Calculated properties

Crystal	Space group	System	observed	Method	Remark	Result
KNbS3	Pm-3m	-	-	vdW-DF3-opt2	-	volume per atom 22.6 Å^3/atom
AuPd4	I4/mmm	-	-	EAM (force field)	without LO-TO splitting	top zone-centre optical mode 197 cm-1
Te5Zr	Cmcm	-	-	BEEF-vdW	-	volume per atom 36.4 Å^3/atom
Ba2CoO6Os	I4/mmm	-	-	WC	not the ground state	DOS within ~0.4 eV of E_F 0.667 states/eV per atom; spin polarisation of the electronic states near the Fermi level 8.82 %; maximum spin magnetic moment on a single atom 2.525 μB
CaCl8SrZn2	I-4	-	-	TASK	-	energy at which optical absorption first reaches 10 per micrometre 6.895 eV; power reflection coefficient at 589 nm 6.568 %; RI at 589 nm 1.689; optical constant k at λ = 589 nm 0.000; RI at 193 nm 2.013; optical constant k at λ = 193 nm 0.001
TeZn	P6_422	ε_biax = -1% in the (10-10) plane	unstrained TeZn (F-43m): density = 5.72 g/cm³	HSE06	-	c 9.628 Å; calculated density 6.216 g cm⁻³; average nearest-neighbor distance 2.682 Å; smallest first-neighbour distance of zinc 2.678 Å; largest Zn–ligand distance in the first coordination shell 2.691 Å; strain perpendicular to the (10-10) plane 0.749 %
Al2Fe2PdRhTi2	P-4m2	-	-	PBEsol+DMFT	-	maximum PM-phase persistent d-shell moment 0.423 μB; max. d-shell μ_inst 1.723 μB; quasi-particle mass in units of the bare band mass 1.515
Ag4As2Cd	R-3m	in the unit cell of MgAg4As2	-	HSE06	-	theoretical E_gap 0.00 eV
Mo4Ta3V2	P-3m1	-	-	MACE-MPA-0 (machine-learned potential)	-	bulk modulus K 260 GPa
8H-CSi	-	ε_biax = -1.6% in the (11-20) plane	unstrained CSi (8-layer polytype, P63mc): volume = 10.34 Å³/atom (diffraction)	CHGNet 0.3.0 (machine-learned potential)	-	volume per atom 10.4 Å^3/atom
Al5CoIr4	P4/mmm	+2.4% equibiaxial strain in (001), other strain components zero	-	PBEsol	-	DOS within ~0.2 eV of E_F 0.244 states/eV per atom; spin polarisation of the electronic states near the Fermi level 7.79 %; maximum spin magnetic moment on a single atom 0.491 μB; mean biaxial stress (tension positive) 11.51 GPa
CdMg4O6Zn	C2	+2% strain along [010], no Poisson relaxation	-	PBEsol	-	effective mass of electrons 0.27 mₑ